Simulation summary

Nb6W5Ni (Immm); r2SCAN-L; near-Fermi-level density of states (DOS, window half-width ≈ 0.4 eV): 0.761 states/eV per atom
G-phase Al12Mn; LAK; near-Fermi-level density of states (DOS, window half-width ≈ 0.4 eV): 0.253 states/eV per atom
AlRuTi (#38), -1.5% uniaxial strain along [001]; PBEsol; near-Fermi-level density of states (DOS, window half-width ≈ 0.4 eV): 1.018 states/eV per atom; E_strained − E_unstrained: 2.272 meV/atom; applied uniaxial stress (σ > 0 for tension): -3.007 GPa
MoNb2HfS8 (#44); rev-vdW-DF2; near-Fermi-level density of states (DOS, window half-width ≈ 0.4 eV): 0.633 states/eV per atom
UNi6Ge6 (P6/mmm); PBEsol+SOC; near-Fermi-level density of states (DOS, window half-width ≈ 0.4 eV): 0.960 states/eV per atom; largest atomic spin magnetic moment: 1.621 Bohr magnetons; maximum absolute local orbital moment: 1.627 Bohr magnetons
Ca3Cu3Ga6Sn2Si (C2), at 6 GPa; PBEsol; near-Fermi-level density of states (DOS, window half-width ≈ 0.4 eV): 0.219 states/eV per atom
Cu4In3Sn3Sb2 (R3m), on the lattice of Au4In3Sn3Sb2; r2SCAN; near-Fermi-level density of states (DOS, window half-width ≈ 0.4 eV): 0.441 states/eV per atom
Sn9Si2C (P3m1); SCAN; near-Fermi-level density of states (DOS, window half-width ≈ 0.4 eV): 0.203 states/eV per atom
SnSi6C3Ge4 (Imm2); mTASK; near-Fermi-level density of states (DOS, window half-width ≈ 0.4 eV): 0.101 states/eV per atom
VNbB2 (#11), P21/m order with 40% unlike pairs; MS-PBEl; near-Fermi-level density of states (DOS, window half-width ≈ 0.4 eV): 0.287 states/eV per atom
AuAgCo4Zr6 (#139); r2SCAN-L; near-Fermi-level density of states (DOS, window half-width ≈ 0.4 eV): 1.152 states/eV per atom
GaNiMgO4 (#74); PBEsol; near-Fermi-level density of states (DOS, window half-width ≈ 0.4 eV): 0.243 states/eV per atom; spin polarisation in the vicinity of the Fermi level: 60.24 %
W3NbS3Se5 (#156), at 3 GPa; LDA; near-Fermi-level density of states (DOS, window half-width ≈ 0.4 eV): 0.234 states/eV per atom
Fe7Pt2Co5 (P4/mmm), at 12 GPa; r2SCAN; near-Fermi-level density of states (DOS, window half-width ≈ 0.4 eV): 0.520 states/eV per atom; spin polarisation in the vicinity of the Fermi level: -52.22 %; largest atomic spin magnetic moment: 3.023 Bohr magnetons
AlIrBaO6 (#149); LAK; near-Fermi-level density of states (DOS, window half-width ≈ 0.4 eV): 0.500 states/eV per atom
Mn2Ge (#194), no spin; PBEsol+SOC; near-Fermi-level density of states (DOS, window half-width ≈ 0.4 eV): 1.875 states/eV per atom; E − EFM (FM-initialized reference): 237.3 meV per Mn atom
AlNi5 (#59); HSE06; near-Fermi-level density of states (DOS, window half-width ≈ 0.4 eV): 0.379 states/eV per atom; spin polarisation in the vicinity of the Fermi level: -34.76 %; largest atomic spin magnetic moment: 0.766 Bohr magnetons
Pt6MnLi5 (#71), on the lattice of Mg5MnPt6; HSE06; near-Fermi-level density of states (DOS, window half-width ≈ 0.4 eV): 0.289 states/eV per atom; spin polarisation in the vicinity of the Fermi level: 1.19 %; largest atomic spin magnetic moment: 4.415 Bohr magnetons
MnB2 (P6/mmm), +2.4% uniaxial strain along [0001]; PBEsol; near-Fermi-level density of states (DOS, window half-width ≈ 0.4 eV): 0.273 states/eV per atom; largest atomic spin magnetic moment: 2.227 Bohr magnetons; magnetocrystalline anisotropy per atom (positive favours an easy axis over an easy plane): -0.022 meV/atom; K_MCA (> 0 for an easy axis): -0.470 MJ/m³; orbital magnetic moment μL of the most magnetic species: 0.006 Bohr magnetons; E_strained − E_unstrained: 3.841 meV/atom [measured: unstrained MnB2 (P6/mmm): ordered moment 2.6 μB (powder, for Mn, neutron diffraction)]
HfZr2Pd4As4 (Pm), +0.75% uniaxial strain along [001]; HSE06 (remark: doubtful: the average over energy may be far from the value at the Fermi level itself, and can even change the other way); near-Fermi-level density of states (DOS, window half-width ≈ 0.4 eV): 0.117 states/eV per atom
ZrTi3B2 (P-1), -0.75% biaxial strain in the (100) plane; r2SCAN; near-Fermi-level density of states (DOS, window half-width ≈ 0.4 eV): 0.680 states/eV per atom; E_strained − E_unstrained: 1.659 meV/atom; mean in-plane stress σ∥ (positive = tensile): -2.572 GPa
AlMnNb (#194), no spin; HSE06; near-Fermi-level density of states (DOS, window half-width ≈ 0.4 eV): 0.722 states/eV per atom; E − EFM (FM-initialized reference): 2408 meV per Mn atom
Y4CoRhPd (P2/m); HSE06; near-Fermi-level density of states (DOS, window half-width ≈ 0.4 eV): 0.424 states/eV per atom
MoTiY2CSi2 (#8), Cm order with 33% unlike pairs; PBEsol; near-Fermi-level density of states (DOS, window half-width ≈ 0.4 eV): 0.601 states/eV per atom; spin polarisation in the vicinity of the Fermi level: -1.10 %; largest atomic spin magnetic moment: 0.436 Bohr magnetons; energy measured from that of the Cm ordering with an unlike-pair fraction of 100%: 7.252 meV/atom
Ni7W6 (#166), +1.5% biaxial strain in the (0001) plane, other dimensions held; PBEsol; near-Fermi-level density of states (DOS, window half-width ≈ 0.4 eV): 1.111 states/eV per atom; E_strained − E_unstrained: 11.72 meV/atom; mean in-plane stress σ∥ (positive = tensile): 9.707 GPa
Sn2Fe (#69); BEEF-vdW; near-Fermi-level density of states (DOS, window half-width ≈ 0.4 eV): 0.498 states/eV per atom; largest atomic spin magnetic moment: 1.740 Bohr magnetons [measured: Sn2Fe (I4/mcm): ordered moment 1.7 μB (for Fe, at 5 K)]
V6ON5 (#139); rMS-RPBEl; near-Fermi-level density of states (DOS, window half-width ≈ 0.4 eV): 0.719 states/eV per atom
ZrRuSi (Pnma), -1.2% uniaxial strain along [001]; r2SCAN+SOC; near-Fermi-level density of states (DOS, window half-width ≈ 0.4 eV): 0.426 states/eV per atom
SnVW2Se8 (#156); r2SCAN+rVV10; near-Fermi-level density of states (DOS, window half-width ≈ 0.4 eV): 0.407 states/eV per atom; spin polarisation in the vicinity of the Fermi level: 36.07 %; largest atomic spin magnetic moment: 1.449 Bohr magnetons
Ti2TaNbCo4Al4 (Cm); r2SCAN; near-Fermi-level density of states (DOS, window half-width ≈ 0.4 eV): 0.617 states/eV per atom
CO2 (#225), at 6 GPa; r2SCAN+rVV10; near-Fermi-level density of states (DOS, window half-width ≈ 0.4 eV): 0.584 states/eV per atom; enthalpy relative to the Cmce phase: 3646 meV/atom
SnCu3CdMg (#186); r2SCAN; near-Fermi-level density of states (DOS, window half-width ≈ 0.4 eV): 0.215 states/eV per atom